{"formula": "Rb2PdC2", "sg": "P-3m1", "case": "(11-20) surface, 10.9 Å film", "xc": "DFT (LDA)", "electron affinity [eV]": 1.53}
{"formula": "Si3N4 (trisilicon tetranitride)", "case": "(0001) slab, ≈7 Å thick, N → P substitution at the outermost N sites", "xc": "DFT (LDA)", "electron affinity [eV]": 4.75}
{"formula": "trirutile-type lithium hexafluorotitanate (001)", "case": "18.1 Å thick", "xc": "DFT-PBE", "electron affinity [eV]": 3.84}
{"formula": "CdHgSSe (11-20)", "sg": "P3m1", "case": "6.4 Å thick", "xc": "DFT (LDA)", "electron affinity [eV]": 4.37}
{"formula": "GeSb2Te4 (GST-124)", "sg": "R3m", "case": "2D form, 2-layer", "xc": "r²SCAN+rVV10", "remark": "doubtful", "electron affinity [eV]": 5.16}
{"formula": "chalcopyrite magnesium germanium diphosphide (110)", "case": "8.2 Å thick", "xc": "HSE06@PBE", "electron affinity [eV]": 4.14}
{"formula": "InAlO3 (10-10)", "sg": "P63/mmc", "case": "8.5 Å thick", "xc": "hybrid DFT (HSE06)", "electron affinity [eV]": 3.86}
{"formula": "hexagonal lanthanum trichloride (0001)", "case": "8.8 Å thick", "xc": "DFT-PBEsol", "electron affinity [eV]": 3.50}
{"formula": "In5As3Sb2", "sg": "I-4m2", "case": "(100) surface, 8.9 Å film", "xc": "PBE+D4", "electron affinity [eV]": 3.95}
{"formula": "BiSbSeTe2", "sg": "R3m", "case": "sheet, 2 layers", "xc": "HSEsol", "remark": "doubtful", "electron affinity [eV]": 5.08}
{"formula": "BiSbTe3", "case": "2D form", "xc": "hybrid DFT (HSE06)", "electron affinity [eV]": 4.19}
{"formula": "Ga2AlP2As (11-20)", "sg": "P3m1", "case": "3.9 Å thick", "xc": "PBE+D3", "electron affinity [eV]": 3.59}
{"formula": "SnGeO4 (010)", "sg": "Cmmm", "case": "16.4 Å thick", "xc": "DFT-PBEsol", "electron affinity [eV]": 6.48}
{"formula": "InGa2AlSb4 (11-20)", "sg": "P3m1", "case": "11.0 Å thick", "xc": "DFT-PBEsol", "electron affinity [eV]": 3.93}
{"formula": "HgTe (mercury(II) telluride)", "case": "(110) slab, around 12 Å in thickness", "xc": "DFT-PBEsol", "electron affinity [eV]": 4.45}
{"formula": "β-tritin tetranitride (0001)", "case": "6.9 Å thick", "xc": "DFT-PBE", "electron affinity [eV]": 5.55}
{"formula": "MoS2 (moly disulfide)", "case": "2D form", "xc": "DFT-PBE", "electron affinity [eV]": 4.28}
{"formula": "Ba3NBi (10-10)", "sg": "P63/mmc", "case": "13.5 Å thick", "xc": "DFT-PBE", "electron affinity [eV]": 2.62}
{"formula": "Cd3S2Se", "sg": "P3m1", "case": "(11-20) surface, 8.5 Å film", "xc": "DFT (r2SCAN)", "electron affinity [eV]": 4.23}
{"formula": "MgBrI", "case": "Te_I center in a sheet, 1/12 substitution", "xc": "hybrid DFT (HSE06)", "electron affinity [eV]": 5.44}
{"formula": "GaAlO3 (11-20)", "sg": "R3c", "case": "9.9 Å thick", "xc": "PBE+D3", "electron affinity [eV]": 4.91}
{"formula": "α-quartz SiO2", "sg": "P3121", "case": "(0001) surface, 5.5 Å film", "experimental value": "SiO2 (phase not stated): electron affinity 0.9 eV", "xc": "DFT-PBE", "electron affinity [eV]": 4.99}
{"formula": "PbSnTe2", "sg": "P4/mmm", "case": "(110) surface, 12.7 Å film", "xc": "DFT (LDA)", "electron affinity [eV]": 3.86}
{"formula": "alpha-MgH2", "sg": "P42/mnm", "case": "(001) surface, 12.0 Å film", "xc": "HSE06@PBE", "electron affinity [eV]": 1.72}
{"formula": "lautite (CuAsS)", "case": "(100)-oriented surface, 11.3 Å thick", "xc": "DFT-PBEsol", "electron affinity [eV]": 4.22}
{"formula": "AlBN2 (010)", "sg": "Pmc21", "case": "10.1 Å thick", "xc": "vdW-DF", "electron affinity [eV]": 3.06}
{"formula": "ferroelectric orthorhombic hafnium(IV) oxide (100)", "case": "5.3 Å thick", "experimental value": "HfO2 (phase not stated): electron affinity 2.7 eV", "xc": "DFT (LDA)", "electron affinity [eV]": 3.75}
{"formula": "ZrF2 (zirconium(II) fluoride)", "case": "2D form", "xc": "DFT-PBE", "electron affinity [eV]": 3.11}
{"formula": "GeSi2N4", "sg": "P21/m", "case": "(010) surface, 7.5 Å film", "xc": "DFT (LDA)", "electron affinity [eV]": 5.21}
{"formula": "diamond cubic Si", "sg": "Fd-3m", "case": "(111) surface, 6.3 Å film, hydrogen-capped", "xc": "hybrid DFT (HSE06)", "electron affinity [eV]": 3.23}
{"formula": "α-cristobalite GeO2", "sg": "P41212", "case": "(001) surface, 9.0 Å film", "xc": "DFT-PBEsol", "electron affinity [eV]": 5.92}
{"formula": "beta-gallium sesquioxide (100)", "sg": "C2/m", "case": "5.9 Å thick", "experimental value": "electron affinity 4 eV (single crystal, (100) face, photoemission spectroscopy)", "xc": "DFT (LDA)", "electron affinity [eV]": 4.98}